## BaSn2S5 [Pccn]
rVV10 results
volume: 26 Å³ per atom
observed: volume 25.21 Å³/atom (293 K, diffraction)

## B2 ruthenium monoaluminide
r²SCAN+rVV10 results
volume: 13 Å³ per atom
observed: volume 13.39 Å³/atom (diffraction)

## HfAu [P4/nmm]
rVV10 results
volume: 20 Å³ per atom

## langasite-type calcium tantalum gallium silicate
hybrid DFT (HSE06) results
volume: 12 Å³ per atom
observed: volume 12.34 Å³/atom (293 K, diffraction)

## NaYTe4O10 [#133]
DFT (r2SCAN) results
volume: 17 Å³ per atom
observed: volume 16.82 Å³/atom (298 K, diffraction)

## zinc blende indium monoarsenide
LAK results
volume: 30 Å³ per atom
observed: volume 27.79 Å³/atom (diffraction)

## antifluorite dipotassium sulfide
PET-OMATPES (a learned potential that was trained on r²SCAN), at its own relaxed structure and not DFT's results
volume: 34 Å³ per atom
observed: volume 33.65 Å³/atom (diffraction)

## Ni2TiSn [Fm-3m]
LAK results
volume: 15 Å³ per atom
observed: volume 14.11 Å³/atom (diffraction)

## lead hafnium oxide [#55]
optB86b-vdW results
volume: 14 Å³ per atom
observed: volume 14.12 Å³/atom (diffraction)

## rock salt rubidium hydride
DFT (PBE) results
volume: 28 Å³ per atom
observed: volume 27.35 Å³/atom (298 K, diffraction)

## marcasite iron ditelluride [#58]
DFT (PBE) results
volume: 21 Å³ per atom
observed: volume 21.44 Å³/atom (diffraction)

## CuSe3Br [#53]
DFT (r2SCAN) results
volume: 26 Å³ per atom
observed: volume 24.80 Å³/atom (diffraction)

## α-TeO2 [P41212]
r²SCAN0 results
volume: 15 Å³ per atom
observed: volume 14.66 Å³/atom (diffraction)

## RuB2-type osmium diboride
r²SCAN+D4 results
volume: 9 Å³ per atom
observed: volume 9.14 Å³/atom (diffraction)

## ferroelectric lithium metatantalate [#161]
PBE0 results
volume: 10 Å³ per atom
observed: volume 10.56 Å³/atom (diffraction)

## zircon-type ytterbium(III) phosphate
r²SCANh results
volume: 12 Å³ per atom
observed: volume 11.52 Å³/atom (diffraction)

## thallium bismuth ditelluride [#166]
MS2 results
volume: 34 Å³ per atom

## chalcopyrite copper aluminium ditelluride
BLYP results
volume: 30 Å³ per atom

## skutterudite iridium triarsenide
B3LYP results
volume: 20 Å³ per atom
observed: volume 18.97 Å³/atom (diffraction)

## hexagonal niobium disilicide
rVV10 results
volume: 15 Å³ per atom
observed: volume 14.60 Å³/atom (diffraction)

## YAB (yttrium aluminium borate) [#155]
DFT (r2SCAN) results
volume: 9 Å³ per atom
observed: volume 9.02 Å³/atom (diffraction)

## wurtzite GaN [P63mc]
DFT (PBE) results
volume: 12 Å³ per atom
observed: volume 11.52 Å³/atom (diffraction)

## demicheleite-(I) (BiSI) [Pnma]
r²SCAN+rVV10 results
volume: 31 Å³ per atom
observed: volume 29.62 Å³/atom (diffraction)

## LaIr3 [R-3m]
PBE0 results
volume: 18 Å³ per atom

## zeta-Fe2N-type vanadium hemicarbide
DFT (PBEsol) results
volume: 11 Å³ per atom
observed: volume 10.99 Å³/atom (diffraction)

## Mo2BC [Cmcm]
rev-vdW-DF2 results
volume: 10 Å³ per atom

## chernovite (yttrium orthoarsenate)
BLYP results
volume: 14 Å³ per atom
observed: volume 12.40 Å³/atom (diffraction)

## MoPt2-type VPt2 [#71]
revPBE+D3 results
volume: 14 Å³ per atom
observed: volume 14.39 Å³/atom (diffraction)

## LaAuSb2 [P4/nmm]
r²SCAN+D4 results
volume: 26 Å³ per atom
observed: volume 25.66 Å³/atom (diffraction)

## YAu2 [#139]
vdW-DF-cx results
volume: 20 Å³ per atom

## corundum-type vanadium trioxide [#167]
hybrid DFT (HSE06) results
volume: 10 Å³ per atom
observed: volume 9.86 Å³/atom (diffraction)

## Fe2BP3O12 [#176]
vdW-DF-cx results
volume: 12 Å³ per atom
observed: volume 11.49 Å³/atom (293 K, diffraction)